Computed values

Within PBE, a sheet of VTaTe4 (space group P2/m) (2 layers) is found to have a density of states within about 0.2 eV of the Fermi level of 0.496 states/eV per atom, a spin polarisation near the Fermi level of 17.33 % and a largest spin moment on one atom of 1.885 μB.
Within LDA, a neutral antimony vacancy (site 2 of 5) in Al6AsSb5 (space group Pm, #6) (periodic cell with 24 atoms) (remark: doubtful) is found to have a net spin moment of the cell of 0.166 μB and a largest spin moment on one atom of 0.044 μB.
Te substituting for Br in CdI2-type MgBr2 (space group P-3m1) (under -0.5% of biaxial strain in the (0001) plane, 1 in 18) was studied in HSE06, where its computed widest gap near the Fermi level equals 3.705 eV, its computed gap between filled and empty levels equals 0.000 eV, its net spin moment of the cell equals 1 μB and its largest spin moment on one atom equals 0.444 μB. As measured, undoped MgBr2 (P-3m1) has a band gap of 8.2 eV.
Within LDA, the (100) surface of Cr3Fe2 intermetallic (space group C2/m, #12) (17.1 Å thick) is found to have a surface energy of 3.6 J/m2.
Within PBEsol, the (11-20) surface of NiCuAl3 intermetallic (space group P3m1, #156) (6.1 Å thick) is found to have a density of states within about 0.2 eV of the Fermi level of 0.359 states/eV per atom.
Arsenic substituting for tin in tin germanide SnGe7 (space group Pmm2, #25) (1 of 4 replaced) was studied in MACE-MPA-0 (machine-learned potential), where its substitution energy equals -0.1 eV.
Within PBE0@PBE, the (001) surface of rutile GeO2 (space group P42/mnm) (7.2 Å film) is found to have an ionization energy of 8.8 eV.
the lithium nickel oxide LiNiO2 (space group C2/m, #12) was studied in LDA, where its computed band gap equals 0.0 eV. In experiments on LiNiO2 (R-3m), the band gap is 0.4 eV (powder).
Within PBEsol, Ag2LaO16W4Y (space group C2, #5) is found to have a volume of 13 Å³/atom.
Within PBE, a (100)-oriented AlO4P surface (space group I-4, #82) (7.6 Å thick) is found to have an ionization energy of 8.4 eV.
Within LDA, CdNi2O4 (space group Fd-3m) is found to have a lattice constant a of 8.359 Å, a density of 6.683 g/cm³, a mean distance to the nearest neighbour of 1.955 Å and a mean distance from Cd to its 4 nearest neighbours of 2.118 Å.
GeO8Sn3 (space group P2, #3) was studied in PBEsol, where its lattice constant a equals 4.650 Å, its lattice constant b equals 5.653 Å and its lattice constant c equals 5.140 Å.